Calculated properties

rhombohedral Tl₂ClBr [R3̄m]
functional: WC
bulk elastic modulus: 24 GPa

cubic perovskite lead metastannate
functional: PET-OMAD-S (machine-learned potential)
bulk elastic modulus: 156 GPa

monoclinic In₃Ga₃P₄Sb₂ [Cm]
functional: PET-MAD-S 1.6+D3(BJ) (machine-learned potential)
bulk elastic modulus: 63 GPa

cubic cesium cadmium trichloride (CsCdCl₃) [Pm3̄m], lattice fixed to that of CsCdBr₃
functional: DFT (r2SCAN)
bulk elastic modulus: 15 GPa

rhombohedral CdHgSe₂ [R3m]
functional: MACE-MPA-0 (machine-learned potential)
bulk elastic modulus: 39 GPa

monoclinic ScGaSi₂O₇ [C2]
functional: SevenNet-l3i5 (machine-learned potential)
bulk elastic modulus: 157 GPa

trigonal MgCd₂SeTe₂ [P3m1]
functional: DFT (PBE)
bulk elastic modulus: 38 GPa

Ti2GaAl [Cmmm]
functional: DFT (PBEsol)
bulk elastic modulus: 126 GPa

rock-salt scandium(III) nitride
functional: PET-MAD-S 1.6 (machine-learned potential)
bulk elastic modulus: 203 GPa
expt.: bulk modulus 221 GPa (powder, synchrotron XRD in a diamond anvil cell to 53.9 GPa)

Ti3Pd3GeSi2 [P-62m]
functional: PET-OMat-S (machine-learned potential)
bulk elastic modulus: 155 GPa

tetragonal In₃GaAs₂Bi₂ [P4̄m2]
functional: MACE-MPA-0+D3(BJ) (machine-learned potential)
bulk elastic modulus: 50 GPa

tetragonal LiLaAg₂ [P4/mmm]
functional: DFT (PBEsol)
bulk elastic modulus: 48 GPa

In4Se3S [P3m1]
functional: PET-OMAD-S+D3(BJ) (machine-learned potential)
bulk elastic modulus: 37 GPa

Lu₂Zr₂O₇ pyrochlore
functional: r2SCAN+D3(BJ)
bulk elastic modulus: 185 GPa

Cr2Fe2Ni [Fmm2]
functional: MEAM (force field)
bulk elastic modulus: 180 GPa

cubic perovskite TlCaF₃, lattice fixed to that of CsCaF₃
functional: DFT-LDA
bulk elastic modulus: 55 GPa

orthorhombic PtPdSi₂ [Pmn2₁]
functional: PET-OMat-S (machine-learned potential)
bulk elastic modulus: 158 GPa

trigonal ZrWMo₂N₄ [P3̄m1]
functional: PET-OMat-S (machine-learned potential)
bulk elastic modulus: 305 GPa

rhombohedral AuGaTe₂ [R3m]
functional: PET-OMat-S (machine-learned potential)
bulk elastic modulus: 41 GPa

trigonal FeNi₅ [P3̄m1]
functional: EAM (force field)
bulk elastic modulus: 200 GPa

trigonal PbSi₅ [P3m1]
functional: DFT-LDA
bulk elastic modulus: 79 GPa

trigonal SiSSe [P3m1]
functional: DFT-LDA
bulk elastic modulus: 46 GPa

pyrochlore silver tantalate [Fd3̄m]
functional: DFT (PBE)
bulk elastic modulus: 127 GPa

hcp Pb [P63/mmc]
functional: DFT (PBEsol)
bulk elastic modulus: 46 GPa
expt.: bulk modulus 46.63 GPa (hcp, high-pressure phase, extrapolated to zero pressure, diamond anvil XRD)

cubic ScInO₃ [Pm3̄m]
functional: MACE-MPA-0 (machine-learned potential)
bulk elastic modulus: 121 GPa

hcp elemental rhodium
functional: DFT (PBE)
bulk elastic modulus: 252 GPa
expt.: Rh (Fm-3m): bulk modulus 269 GPa

rhombohedral PrYO₂F₂ [R3m]
functional: SevenNet-0 (machine-learned potential)
bulk elastic modulus: 117 GPa

Cd3In2GeO8 [Cm]
functional: SevenNet-0 (machine-learned potential)
bulk elastic modulus: 110 GPa

monoclinic SnWO₅ [Cm]
functional: DFT (PBEsol)
bulk elastic modulus: 132 GPa

CoIn2TiO6 [P-6m2]
functional: PET-OMat-S (machine-learned potential)
bulk elastic modulus: 144 GPa

monoclinic Y₂ScInN₄ [C2/m]
functional: DFT (PBE)
bulk elastic modulus: 165 GPa

Ni [Fm-3m]
functional: DFT (PBE)
bulk elastic modulus: 206 GPa
expt.: bulk modulus 186 GPa